DFT results

HISS gives Bi12SiO20 (I23) (on the r2SCAN structure) a calculated least direct gap of 4.47 eV.
DD-RSH-CAM with spin-orbit coupling predicts that TlPbI3 (Cmcm) (on the r2SCAN+rVV10 structure) has a calculated band gap of 2.4 eV. As measured, it has a band gap of 2.25 eV (single crystal).